Computed values

Ca2AgAuP2 (#12) by LDA => ΔHf -0.90 eV atom⁻¹
Ba2Se5S (#5) by DSH+SOC => calculated bandgap 1.90 eV
MgZn4SeTe4 (#44), +2.4% strain along [001], no Poisson relaxation by GGA-PBEsol (remark: doubtful) => static dielectric constant ε0 11.1
2H-TaS2 (#194) by rev-vdW-DF2 => volume per atom 18.9 Å³ per atom; vs experiment: volume 19.18 Å³/atom (diffraction)
Sc2Ni2Si (#71) by MS1 => calculated bandgap 0.00 eV
Zr2VC3 (#139) by HISS => calculated bandgap 0.00 eV
Rb2ZnCl4 (I4/mmm) by PET-OMat-S (machine-learned potential) => ΔHf -1.76 eV atom⁻¹
Cd3Al3SbAs2Se3 (Cm) by r2SCAN-L => volume per atom 26.7 Å³ per atom
In3AlP4 (#160), +2.25% [11-20]/[0001] shear strain by mBEEF => calculated minimum direct energy gap 1.669 eV; vs experiment: In3AlP4 (alloy, P63mc): band gap 2.05 eV (nanostructure, 300 K, cathodoluminescence)
KAuSe2 (#127) by HSE => calculated minimum direct energy gap 2.026 eV
CaF2-type PtAl2, uniaxial strain ∥ [111]: -2.4% by TPSS => volume per atom 17.2 Å³ per atom; vs experiment: unstrained PtAl2 (Fm-3m): volume 17.20 Å³/atom (diffraction)
delafossite LaCuO2, uniaxial strain ∥ [11-20]: +3% by r²SCAN => volume per atom 18.3 Å³ per atom; vs experiment: unstrained LaCuO2 (R-3m): volume 18.10 Å³/atom (diffraction)
AsSeBr (#156) by r2SCAN+D3(BJ) (remark: without LO-TO splitting) => maximum zone-center phonon frequency (no LO-TO splitting) 265 cm⁻¹
Mg3ZnSe4 (#215) by LDA => average electron effective mass 0.16 m₀
MgZr2Rh (#99), at a pressure of 4.5 GPa by HISS (remark: without LO-TO splitting) => maximum zone-center phonon frequency (no LO-TO splitting) 312 cm⁻¹
MgHg3ZnTe5 (#160), uniaxial strain ∥ [11-20]: -2.4% by MACE-MPA-0 (machine-learned potential) => lowest zone-center optical phonon frequency (negative if imaginary) 18.55 cm⁻¹
TeAsCl (#186) by PET-MAD-S 1.6+D3(BJ) (machine-learned potential) => ΔHf -0.40 eV atom⁻¹
Ca3PBrI2 (#6), lattice parameters set to Cd3PBrI2 values by HSE => calculated bandgap 2.83 eV
tetragonal YNbO4 (I41/a), -1.5% uniaxial strain along [001] by DD-RSH-CAM+SOC => calculated minimum direct energy gap 6.919 eV; vs experiment: unstrained YNbO4 (C2/c): band gap 4.1 eV (powder, absorption edge and luminescence excitation)
Mg5STe4 (#160) by GGA-PBEsol => ΔHf -0.91 eV atom⁻¹
Cs2AcLaSe2S2 (#10) by rev-vdW-DF2 => volume per atom 35.2 Å³ per atom
AlGa3P4 (#156), +5.4% [0001]/[1-100] shear strain by r²SCAN => calculated minimum direct energy gap 1.804 eV
Sn2Se5 (#12) by GGA-PBEsol => lowest zone-center optical phonon frequency (negative if imaginary) 28.25 cm⁻¹
half-Heusler HfPtGe (F-43m), +3.6% uniaxial strain along [001] by mTASK => calculated bandgap 1.41 eV